Formula; Space group; Case; Functional; Remark; Result; experiment
CFN₂Y; Cmcm; -; DFT (LDA); -; "hole mass (harmonic mean over directions) 0.835 m_e; shear modulus (Hill average) 59.02 GPa; Young's modulus (Hill average) 148.9 GPa; Poisson's ratio (Hill average) 0.262; longitudinal speed of sound in a polycrystal 6.391 km/s"; -
Nb₃Pd; Cmmm; -; PET-MAD-S 1.6 (machine-learned potential); -; volume 17.2 Å³/atom; -
AlBIn₂P₄; Amm2; -; GFN1-xTB (tight binding); without LO-TO splitting; highest zone-center phonon 517 cm-1; -
Ga₄Mn; Im-3m; ε_biax = +1% in the (001) plane; HISS; -; "density of states within about 0.4 eV of the Fermi level 0.268 states/eV per atom; largest spin moment on one atom 3.406 μB; energy relative to the unstrained cell 1.006 meV/atom; mean in-plane stress, positive in tension 1.060 GPa"; unstrained Ga4Mn (cubic PtHg4 type, Im-3m): ordered moment = 0.8 μB (for Mn, 1.5 K, neutron powder diffraction)
chromium silicon telluride (CrSiTe₃); R-3; -; r2SCAN+D3(BJ); -; largest spin moment on one atom 3.313 μB; ordered moment = 2.8 μB (rhombohedral van der Waals layered, single crystal, for Cr, 2 K, isothermal magnetization)
AgPdSc₂; P4/mmm; -; MACE-MPA-0 (machine-learned potential); without LO-TO splitting; highest zone-center phonon 183 cm-1; -
germanium diselenide (GeSe₂); P6₃mc; ε_biax = -4.5% in the (0001) plane; rVV10; without LO-TO splitting; highest zone-center phonon 244 cm-1; -
3R-WS2; R3m; +2.4% shear strain between [11-20] and [1-100]; rVV10; without LO-TO splitting; highest zone-center phonon 412 cm-1; unstrained WS2 (P63/mmc): highest zone-centre phonon = 438.3 cm⁻¹ (powder, 300 K, infrared reflectance)
NbSe; P63/mmc; on the lattice of NbS; DFT-r2SCAN; -; "mean distance to the nearest neighbour 2.524 Å; mean distance from the Se site to its 6 nearest neighbours 2.524 Å"; -
InSe₂SnZn₃; R-3m; constrained to the Ni₃InSnSe₂ lattice; DFT-PBEsol; -; density of states within about 0.2 eV of the Fermi level 0.175 states/eV per atom; -
CGaMo₂ MAX phase; P6₃/mmc; ε_biax = -1% in the (0001) plane; DFT-HSE06; -; "density of states within about 0.2 eV of the Fermi level 0.426 states/eV per atom; energy relative to the unstrained cell 1.752 meV/atom; mean in-plane stress, positive in tension -2.770 GPa"; -
F₆NaRhSr; P312; -; DFT (LDA); -; formation energy -2.82 eV/atom; -